DFT results

With DFT-LDA, we obtain for PbCdSnS3 (space group P3m1, #156) an electron band mass of 0.24 mₑ.

With MACE-MPA-0 (machine-learned potential), we obtain for LuSc5Se4Te4 (space group P-1, #2) a lowest zone-center optical phonon frequency (negative if imaginary) of 45.18 cm-1.

With PBEsol+D3(BJ), we obtain for AuAlSe2 (space group R3m, #160) an electronic DOS in a window of about ±0.2 eV centered on the Fermi energy of 0.177 states/eV per atom and an avg. Fermi velocity vF of 3.598 10⁵ m/s.

Calculations on Mn2Ni5Si (space group Pbam, #55) with GGA-PBEsol yield a mean atomic volume of 11 A^3/atom.

With r2SCAN meta-GGA, we obtain for CaAu4In2 (space group I4/mmm, #139) ((100) plane strained biaxially by -2%) (remark: doubtful) a d_max from Au to its first coordination shell of 3.038 angstrom.

Calculations on CaPtGa6 (space group P4/mmm, #123) ((001) plane strained biaxially by -0.5%) with r2SCAN meta-GGA yield a lattice parameter a of 4.273 angstrom, a c of 8.215 angstrom, a ρ of 7.235 g cm⁻³, a mean NN distance of 2.617 angstrom, a shortest Ca–neighbor distance in the first coordination shell of 3.256 angstrom and a d_max from Ca to its first coordination shell of 3.433 angstrom.

With r2SCAN meta-GGA, we obtain for vanadium(II) selenide (space group P6_3/mmc, #194) ((10-10) plane strained biaxially by -1.2%) (remark: not the ground state) a mean atomic volume of 19 A^3/atom. In the lab, unstrained VSe (P63/mmc) shows a volume of 16.59 Å³/atom (diffraction).

Calculations on C3H5NSe2 (space group P-1, #2) with HSE06+D3(BJ) (remark: doubtful: it includes the strain energy of another functional's geometry) yield an enthalpy of formation of 0.0 eV/atom.